DFT results

* Ba4CaS5 [R-3m]: HSE06 hybrid DFT computed bandgap energy 3.0 eV
* AgInTe2 (silver indium telluride) [R3m]: HSE06 hybrid DFT computed bandgap energy 0.0 eV [experiment: AgInTe2 (I-42d): band gap 1.03 eV]
* CuAlBaAs2 [I-4m2]: DFT (PBEsol) computed bandgap energy 0.0 eV
* HfCrSi2C4 [P3m1], on the lattice of HfTaSi2C4: HSE06 hybrid DFT computed bandgap energy 1.1 eV
* rhombohedral BiAlO3 [R3c]: HSE06 hybrid DFT computed bandgap energy 4.2 eV
* Mn2FeGa [F-43m], -3% biaxial strain in the (001) plane: PBEsol+DMFT computed bandgap energy 0.0 eV
* CaC2N2Se2 [C2/c]: optPBE-vdW computed bandgap energy 3.0 eV
* Pd4Ti [I4/m]: LAK computed bandgap energy 0.0 eV
* AlSbSiS [P3m1]: HSE06+D3(BJ) computed bandgap energy 1.4 eV
* Zr2As [P-62m]: HSE06 hybrid DFT computed bandgap energy 0.0 eV
* AlPtRuMo5 [Pmm2]: BEEF-vdW computed bandgap energy 0.0 eV
* InAg6 [C2/m], at the lattice parameters of Ag6Al: HISS computed bandgap energy 0.0 eV